DFT results

1. Chevrel-phase Mo3Se4: DFT (r2SCAN) modulus of rigidity (G) 20 GPa, elastic modulus 50 GPa
2. Ni3Nb7O20 (Cmmm): DFT (r2SCAN) mass density 5.60 g cm⁻³, energy relative to the most stable decomposition products 39 meV/atom, cohesion energy 6.41 eV per atom, density of states at the Fermi energy 0.20 per eV per atom
3. HfCo15Ga16 (Fm-3m): DFT (r2SCAN) ΔEf -0.16 eV per atom
4. W3TeS5 (C2/m): DFT (r2SCAN) ΔEf -0.75 eV per atom
5. Cu5Ge (C2/m), (001) face: DFT (r2SCAN) surface energy γ 0.70 J m-2
6. post-aragonite strontium carbonate: r2SCAN+rVV10 magnetic moment 0.00 μ_B/atom
7. Li2BeSiSe4 (I-4): DFT (r2SCAN) self-trapping energy EST of a hole 0.01 eV, position of the hole polaron level relative to the valence band edge 0.56 eV
8. Sc5O4N2 (Cmcm), (130) face: DFT (r2SCAN) surface energy γ 1.41 J m-2
9. NiPt3Al4 (R3), (10-11) face: RPBE RPBE-calculated carbon adsorption energy ΔE_C* 3.37 eV, RPBE-calculated oxygen adsorption energy ΔE_O* -0.30 eV, DFT-RPBE ΔΔE_ads(C − O) 3.67 eV
10. CuNb4Se8 (C2/m): r2SCAN+rVV10 ΔEf -0.92 eV per atom
11. MgNiPdIn (F-43m): DFT (r2SCAN) ΔEf -0.42 eV per atom
12. ZnGa2GeAs4 (I-42m): G0W0 with spin-orbit coupling computed energy band gap 1.23 eV
13. Ba2PtH2 (Pnma), NSP calculation: DFT (r2SCAN) ΔEf -0.64 eV per atom
14. SrBi2O4 (C2/m): r2SCAN+rVV10 bulk modulus 31 GPa
15. Si24O48(O2) (I-4m2): r2SCAN (on a learned potential's structures, which DFT didn't relax again where its forces were small, with any size correction from that potential's own relaxations) (remark: here with no correction for the supercell's size) copper interstitial migration energy along the most favorable pathway 1.67 eV
16. Zn2Sb3I (C2/c): r2SCAN+rVV10 modulus of rigidity (G) 23 GPa, elastic modulus 58 GPa
17. Nb8O9N7 (Pmm2): DFT (r2SCAN) ΔEf -2.01 eV per atom
18. LaTaO4 (P2/c): hybrid DFT (HSE06) (remark: without LO-TO splitting) top zone-centre optical mode 806 cm-1; vs observed: LaTaO4 (P21/c): highest zone-centre phonon = 832 cm⁻¹ (polycrystal, 97.5% dense, infrared reflectivity fit)
19. PdHf7O16 (P1), (101) face: DFT (r2SCAN) (remark: may be polar) surface energy γ 1.54 J m-2
20. W3BC (Cmcm), (131) face: DFT (r2SCAN) surface energy γ 2.76 J m-2
21. HfZrC (F-43m): phonons alone in r2SCAN, at 300 K electron MFP at room temperature from r²SCAN 11.8 nm
22. CsTa2O5F (P41212): DFT (r2SCAN) (remark: with most of the surface rearranged) particle elongation (Gibbs–Wulff construction) 1.01, equilibrium morphology flatness 1, largest {hkl} Wulff area fraction 36 %, Wulff-shape surface energy Σγ_hkl A_hkl/ΣA_hkl 0.93 J m-2, formation energy of a 5 nm nanoparticle -3.037 eV per atom, Wulff shape sphericity Ψ 0.96
23. RbNb3Mo2O14 (P-3m1): hybrid DFT (HSE06) computed energy band gap 3.63 eV
24. cubic double perovskite barium zinc tungstate: hybrid DFT (HSE06) computed direct gap Eg^dir 4.57 eV
25. TbNiP (P63/mmc), (11-24) face, NSP calculation: DFT (r2SCAN) work function Φ 3.45 eV
26. NbFeGa2 (Pbam): DFT (r2SCAN) ΔEf -0.25 eV per atom
27. Hf6Pt8C3 (P-3), no spin: DFT (r2SCAN) mean atomic volume 15.5 Å^3/atom
28. Fe2WAl (Fm-3m): DFT-PBEsol largest atom-resolved magnetic moment 0.90 μB, saturation magnetization 0.00 T, abs((N_↑ − N_↓)/(N_↑ + N_↓)) at EF 0.00 %, energetic preference for ferromagnetism over the lowest-lying alternative ordering -25 meV per magnetic atom
29. ordered Hf0.5Zr0.5Ni (Amm2): DFT (r2SCAN) mean atomic volume 16.3 Å^3/atom
30. CoNi12Ga2Sb (P4/mmm): DFT (r2SCAN) bulk modulus 202 GPa
31. ThRu3 (Cmcm): DFT-PBEsol modulus of rigidity (G) 60 GPa, elastic modulus 162 GPa
32. CdSc8In22TcS48 (R3): DFT (r2SCAN) bulk modulus 84 GPa